Calculated properties

With r2SCAN+rVV10, we obtain for Hf₂VTe₂ [I4/mmm] a cell volume per atom of 23.5 Å³/atom.
With r2SCAN+rVV10, we obtain for AgHgSBr [Pmma] a net spin moment of 0.00 Bohr magnetons per atom.
With r²SCAN, we obtain for YMnB₄ [Cmmm] a net spin moment of 0.00 Bohr magnetons per atom.
Calculations on BeSiN₂ [Cmmm] with r²SCAN yield a density of 3.14 g/cm^3, an E_hull (compound itself excluded from the hull) of 54 meV/atom and a cohesive energy Ec of 5.86 eV atom⁻¹. Experiment gives BeSiN2 (wurtzite, P63mc) a density of 3.24 g/cm³ (calculated from lattice parameters, X-ray).
With AFQMC on the volume (with the RPA's size correction and r2SCAN's curve), we obtain for LiScSi₂O₆ clinopyroxene [C2/c] an equilibrium volume V0 from auxiliary-field QMC of 10.97 Å³/atom and a B_AFQMC of 111 GPa. As measured, LiScSi2O6 (C2/c) has a volume of 11.01 Å³/atom (diffraction) and a bulk modulus of 111 GPa (clinopyroxene HT-C2/c).
Calculations on ZrNi2Be [Pnma] with r²SCAN yield a density of 7.27 g/cm^3, an E_hull (compound itself excluded from the hull) of 2 meV/atom, a cohesive energy Ec of 5.16 eV atom⁻¹ and an electronic DOS g(EF) of 0.48 per eV per atom.
Calculations on Sr₂Pb [Pnma] with PBE yield a formation enthalpy of -0.55 eV atom⁻¹.
With r²SCAN, we obtain for Pb₂SnTaSe₂ [P-6m2] a formation enthalpy of -0.43 eV atom⁻¹.